Calculated properties

- SiGe (Pmma): DFT-LDA cell volume per atom 21 Å3/atom
- TaSi$_{4}$C$_{5}$ (R3m): DFT (PBE) density ρ 5.211 g/cm3, average distance from each atom to its closest neighbor 1.922 angstrom, lattice parameter a 3.140 angstrom, lattice parameter c 39.57 angstrom, average distance from the Ta site to its 4 nearest neighbors 2.076 angstrom
- CSi$_{7}$ (R3m): DFT-LDA DOS near E$_{F}$ (about ±0.2 eV) 0.071 states/eV per atom
- Ga$_{2}$SeTe$_{2}$, ultrathin sheet, at the lattice parameters of Sc$_{2}$SeTe$_{2}$: HSE06 hybrid DFT computed energy band gap 0.0 eV
- VS2, sheet, on the lattice of VSe2: vdW-DF (remark: doubtful) DOS near E$_{F}$ (about ±0.2 eV) 0.620 states/eV per atom
- AgCu3O2 (Cmce), -1% biaxial strain in the (001) plane: r²SCAN+D3(BJ) hole conductivity effective mass (directional harmonic mean) 0.526 m0
- GeSi$_{2}$O$_{6}$ (C2), +1% isotropic strain within the (001) plane: rigid-ion Morse (force field) cell volume per atom 14 Å3/atom
- WSSe (P$\bar{3}$m1), -1.2% isotropic strain within the (0001) plane: GFN1-xTB (tight binding) computed energy band gap 1.4 eV [measured: WSSe (P3m1): optical gap = 1.89 eV (film, 1 layer, 4 K, reflectance contrast and photoluminescence)]